{"compound": "orthorhombic NbZr2C", "space_group": "Cmcm", "system": "+2% biaxial strain in the (010) plane", "method": "DFT-HSE06", "electronic density of states near the Fermi level (within about 0.2 eV) [states/eV per atom]": 0.707, "elastic strain energy [meV atom⁻¹]": 11.56, "mean in-plane stress σ_∥ (positive = tensile) [GPa]": 5.403}
{"compound": "trigonal KAlMo2O8", "space_group": "P-3m1", "method": "DFT-HSE06", "calculated energy band gap [eV]": 5.6}
{"compound": "hexagonal HfZrNi4Al2", "space_group": "P-6m2", "method": "BLYP", "E_form [eV/atom]": -0.7}
{"compound": "orthorhombic HfZr2TiN2", "space_group": "Amm2", "method": "DFT-HSE06", "cell volume per atom [A^3/atom]": 15}
{"compound": "rhombohedral perovskite KNbO3", "system": "+1.5% uniaxial strain along [1-100], other dimensions held", "method": "DFT-PBEsol", "remark": "without LO-TO splitting", "highest phonon wavenumber at q = 0 (without LO–TO splitting) [1/cm]": 568, "measured": "unstrained KNbO3 (R3m): highest zone-centre phonon 600 cm⁻¹ (A1(TO) frequency)"}
{"compound": "orthorhombic HfPtGa2", "space_group": "Cmcm", "method": "MACE-MPA-0 (machine-learned potential)", "G_H [GPa]": 58.18, "Hill-averaged Young's modulus [GPa]": 155.7, "highest Γ-point phonon frequency of the simulation cell [1/cm]": 230.5, "isotropic Poisson ratio (VRH)": 0.338, "longitudinal acoustic velocity (polycrystalline average) [km s⁻¹]": 4.334, "speed of sound (shear waves, polycrystal) [km s⁻¹]": 2.143}
{"compound": "2H-WSe2", "system": "+5.4% shear strain between [11-20] and [0001]", "method": "HSE06+D3(BJ)", "calculated energy band gap [eV]": 1.5, "measured": "unstrained WSe2 (P63/mmc): band gap 1.2 eV (indirect)"}
{"compound": "tetragonal CuIn3Sb2Te2", "space_group": "P-4m2", "system": "-1% uniaxial strain along [100]", "method": "DFT-HSE06", "calculated energy band gap [eV]": 0.5}
{"compound": "hexagonal Mn2Ge", "space_group": "P63/mmc", "system": "+1% biaxial strain in the (0001) plane, other dimensions held", "method": "DFT-HSE06", "remark": "doubtful", "elastic strain energy [meV atom⁻¹]": 1.902, "mean in-plane stress σ_∥ (positive = tensile) [GPa]": 1.560}
{"compound": "B20 NiSi", "space_group": "P213", "method": "DFT-r2SCAN", "remark": "without LO-TO splitting", "highest phonon wavenumber at q = 0 (without LO–TO splitting) [1/cm]": 391, "measured": "NiSi (Pnma): highest zone-centre phonon 398 cm⁻¹ (film, Raman scattering at room temperature)"}
{"compound": "TiNbMoPt", "space_group": "F-43m", "method": "SCAN", "E_form [eV/atom]": -0.6}
{"compound": "monoclinic KLa2RuO6", "space_group": "C2/m", "method": "TASK", "remark": "not the ground state", "magnetic moment per atom [μB/atom]": 0.3}
{"compound": "hexagonal CuAgBi", "space_group": "P63mc", "method": "DFT-HSE06", "cell volume per atom [A^3/atom]": 21}
{"compound": "rhombohedral Cd5Mg3Se4Te4", "space_group": "R3m", "method": "DFT-r2SCAN", "effective mass of electrons [m0]": 0.16}
{"compound": "monoclinic MgHfSiO5", "space_group": "Cc", "method": "MACE-MPA-0 (machine-learned potential)", "E_form [eV/atom]": -3.2}
{"compound": "trigonal KLiBe2As2", "space_group": "P-3m1", "system": "on the lattice of KLiBe2P2", "method": "HSE12s", "calculated energy band gap [eV]": 1.7}
{"compound": "TaW4", "space_group": "R-3m", "system": "+1% biaxial strain in the (11-20) plane", "method": "DFT-r2SCAN", "cell volume per atom [A^3/atom]": 16}
{"compound": "triclinic ZnIn2S2TeSe", "space_group": "P1", "method": "optB86b-vdW", "orientationally averaged effective hole mass (harmonic average) [m0]": 0.269}
{"compound": "tetragonal MgIn2Se4", "space_group": "I-42m", "system": "-0.8% biaxial strain in the (110) plane", "method": "DFT-r2SCAN", "lowest optical phonon frequency at Γ (imaginary shown as negative) [1/cm]": 65.48}
{"compound": "orthorhombic Zr2NbVN4", "space_group": "Pmm2", "method": "DFT-PBEsol", "Debye temperature derived from elastic moduli [K]": 675.4}
{"compound": "MoNi", "space_group": "Pmma", "system": "on the lattice of MoIr", "method": "HSEsol", "remark": "without LO-TO splitting", "highest phonon wavenumber at q = 0 (without LO–TO splitting) [1/cm]": 181}
{"compound": "monoclinic ZrSe2", "space_group": "C2/m", "method": "DFT-PBEsol", "remark": "without LO-TO splitting", "highest phonon wavenumber at q = 0 (without LO–TO splitting) [1/cm]": 264}
{"compound": "cubic RuNiAl2", "space_group": "Fm-3m", "method": "DFT-PBEsol", "intrinsic resistivity at 300 K [μΩ-cm]": 7}
{"compound": "high-cristobalite AlPO4", "method": "DFT-HSE06", "lowest optical phonon frequency at Γ (imaginary shown as negative) [1/cm]": -78.23}